- monoclinic Ti3NbCo8 (Cm, No. 8), tantalum incorporated on the titanium sublattice (next to 12 Co and 4 Ti), 1 of 9 replaced: DFT (r2SCAN) unit cell dimension a 8.093 Å, unit cell dimension b 4.673 Å, lattice constant c 8.094 Å, average bond length at the dopant site (16 nearest neighbors) 2.773 Å, atomic volume change ΔΩ/Ω_0 0.286 %
- monoclinic Ga3Al5P5As3 (Cm, No. 8), cadmium incorporated on the gallium sublattice (site 3 of 3), 1 of 6 replaced: DFT (r2SCAN) unit cell dimension a 25.95 Å, unit cell dimension b 3.907 Å, lattice constant c 6.832 Å, average bond length at the dopant site (4 nearest neighbors) 2.563 Å, atomic volume change ΔΩ/Ω_0 1.170 %
- orthorhombic MgRuO4 (Pnc2, No. 30): DFT (r2SCAN) unit cell dimension a 5.034 Å, unit cell dimension b 4.493 Å, lattice constant c 5.561 Å
- pyrochlore-type In2Si2O7, palladium incorporated on the silicon sublattice, 1 of 8 replaced: hybrid DFT (HSE06) unit cell dimension a 9.481 Å, average bond length at the dopant site (6 nearest neighbors) 1.957 Å, atomic volume change ΔΩ/Ω_0 2.200 %
- tetragonal Zn3P2, bismuth incorporated on the zinc sublattice (site 3 of 3), 1 of 24 replaced: DFT (r2SCAN) unit cell dimension a 8.099 Å, lattice constant c 11.53 Å, average bond length at the dopant site (3 nearest neighbors) 2.723 Å, atomic volume change ΔΩ/Ω_0 3.425 %
- B2 ZrCo (Pm-3m): DFT (r2SCAN) (remark: not the ground state) unit cell dimension a 3.207 Å; vs measured: a = 3.196 Å (X-ray diffraction)
- cubic ZrRhZnIn (F-43m, No. 216): DFT (r2SCAN) unit cell dimension a 6.508 Å
- tetragonal Au5Ag (P4/mmm, No. 123): DFT (r2SCAN) unit cell dimension a 2.926 Å, lattice constant c 12.26 Å
- WMo2Ru5 (Fmm2): DFT (PBEsol) unit cell dimension a 5.498 Å, unit cell dimension b 8.759 Å, lattice constant c 9.377 Å, density ρ 12.96 g/cm³, mean NN distance 2.630 Å, mean interatomic distance between molybdenum and its 12 nearest neighbouring atoms 2.716 Å
- rhombohedral Y2Sc3In2N7 (R3m, No. 160), sulfur incorporated on the nitrogen sublattice (site 3 of 7), 1 of 21 replaced: DFT (r2SCAN) unit cell dimension a 3.338 Å, lattice constant c 56.30 Å, average bond length at the dopant site (6 nearest neighbors) 2.556 Å, atomic volume change ΔΩ/Ω_0 2.257 %
- rhombohedral MgZn7O8 (R3m, No. 160): DFT (r2SCAN) unit cell dimension a 3.221 Å, lattice constant c 63.02 Å
- Ag2Al2S3Se (C2), Cl substituting for S (site 1 of 2), 1 in 12: DFT (r2SCAN) unit cell dimension a 11.93 Å, unit cell dimension b 5.799 Å, lattice constant c 5.925 Å, average bond length at the dopant site (4 nearest neighbors) 2.997 Å, atomic volume change ΔΩ/Ω_0 2.210 %
- triclinic Bi2Sb2STe5 (P-1, No. 2), hafnium incorporated on the antimony sublattice, 1 of 6 replaced: rVV10 unit cell dimension a 4.400 Å, unit cell dimension b 7.538 Å, lattice constant c 10.51 Å, average bond length at the dopant site (6 nearest neighbors) 2.858 Å, atomic volume change ΔΩ/Ω_0 0.583 %
- monoclinic Li2CuO2 (C2/m, No. 12), nickel incorporated on the lithium sublattice, 1 of 12 replaced: DFT (r2SCAN) unit cell dimension a 6.371 Å, unit cell dimension b 2.836 Å, lattice constant c 5.280 Å, average bond length at the dopant site (4 nearest neighbors) 2.002 Å, atomic volume change ΔΩ/Ω_0 1.818 %
- K2TlFeO4 (I-4): DFT (r2SCAN) (remark: not the ground state) unit cell dimension a 5.972 Å, lattice constant c 7.729 Å
- cinnabar-type HgSe (P3221, No. 154): DFT (PBEsol) unit cell dimension a 4.260 Å, lattice constant c 9.694 Å
- cubic Mn3Pt (Pm-3m, No. 221), cobalt incorporated on the manganese sublattice, 1 of 24 replaced: DFT (PBEsol) (remark: doubtful) unit cell dimension a 3.646 Å, average bond length at the dopant site (12 nearest neighbors) 2.571 Å, atomic volume change ΔΩ/Ω_0 4.594 %
- Sr2SiS4 (P21/m), I substituting for S (site 2 of 3), 1 in 16: hybrid DFT (HSE06) unit cell dimension a 6.656 Å, unit cell dimension b 6.755 Å, lattice constant c 8.388 Å, average distance from the impurity site to its closest neighbour 3.058 Å, atomic volume change ΔΩ/Ω_0 4.508 %
- Sn7Si5 (Pm): DFT (r2SCAN) unit cell dimension a 7.468 Å, unit cell dimension b 4.319 Å, lattice constant c 10.53 Å
- Mg2NiGa3, (010) slab, with a thickness of about 8 Å, orientation given in the ordered crystal's own axes: DFT (PBEsol) unit cell dimension a 5.403 Å, unit cell dimension b 8.270 Å, mean NN distance 2.587 Å, thickness t measured between outermost atomic centres 7.322 Å
- orthorhombic In2BiSe4 (Imma, No. 74), germanium incorporated on the indium sublattice (6-fold site), 1 of 8 replaced: DFT (r2SCAN) unit cell dimension a 8.275 Å, unit cell dimension b 8.428 Å, lattice constant c 11.79 Å, average bond length at the dopant site (6 nearest neighbors) 2.844 Å, atomic volume change ΔΩ/Ω_0 -0.784 %
- monoclinic SrMg3SnN4 (Cm, No. 8): DFT (r2SCAN) unit cell dimension a 12.08 Å, unit cell dimension b 3.454 Å, lattice constant c 8.525 Å, density ρ 4.383 g/cm³, mean NN distance 2.122 Å, angle β between the conventional lattice vectors a and c 134.4 deg
- tetragonal Y4AsSe3 (I4/mmm, No. 139), zirconium incorporated on the yttrium sublattice (next to 2 As and 4 Se), 1 of 16 replaced: DFT (r2SCAN) unit cell dimension a 5.751 Å, lattice constant c 11.54 Å, average bond length at the dopant site (6 nearest neighbors) 2.837 Å, atomic volume change ΔΩ/Ω_0 -1.004 %
- triclinic InGa7Se5S3 (P1, No. 1): r²SCAN+D3(BJ) unit cell dimension a 3.725 Å, unit cell dimension b 6.449 Å, lattice constant c 16.41 Å
- cubic NpO2 (Fm-3m, No. 225): DFT (PBEsol) unit cell dimension a 5.326 Å, density ρ 11.83 g/cm³, mean NN distance 2.306 Å, minimum interatomic distance 2.306 Å; vs measured: a = 5.43 Å (fluorite, 298 K), density 11.14 g/cm³ (fluorite, crystalline density)
- Ta2GaC MAX phase, cobalt incorporated on the tantalum sublattice, 1 of 16 replaced: DFT (r2SCAN) unit cell dimension a 3.112 Å, lattice constant c 13.36 Å, average bond length at the dopant site (3 nearest neighbors) 2.056 Å, atomic volume change ΔΩ/Ω_0 -1.151 %
- trigonal ScInAl6N8 (P3m1, No. 156): DFT (r2SCAN) unit cell dimension a 3.200 Å, lattice constant c 20.74 Å
- Sc10Sn3Sb3 (P31m), Al substituting for Sb, 1 in 9: DFT (r2SCAN) unit cell dimension a 8.408 Å, lattice constant c 6.025 Å, average bond length at the dopant site (11 nearest neighbors) 3.072 Å, atomic volume change ΔΩ/Ω_0 -0.183 %
- trigonal Ge4Si5C3 (P3m1, No. 156), bismuth incorporated on the germanium sublattice (site 1 of 4), 1 of 12 replaced: DFT (r2SCAN) unit cell dimension a 3.567 Å, lattice constant c 17.94 Å, average bond length at the dopant site (3 nearest neighbors) 2.606 Å, atomic volume change ΔΩ/Ω_0 3.520 %
- cubic NbRhCu4 (F-43m, No. 216): DFT (r2SCAN) unit cell dimension a 6.727 Å
- monoclinic TaPt3Ni (C2/c, No. 15): DFT (r2SCAN) unit cell dimension a 4.754 Å, unit cell dimension b 13.92 Å, lattice constant c 4.715 Å, density ρ 18.61 g/cm³, mean NN distance 2.706 Å, angle β between the conventional lattice vectors a and c 109.3 deg
- Ba2LaNbO6 (C2/m), Ca substituting for Ba, 1 in 6: DFT (r2SCAN) unit cell dimension a 10.42 Å, unit cell dimension b 6.089 Å, lattice constant c 6.081 Å, average bond length at the dopant site (5 nearest neighbors) 2.443 Å, atomic volume change ΔΩ/Ω_0 -2.015 %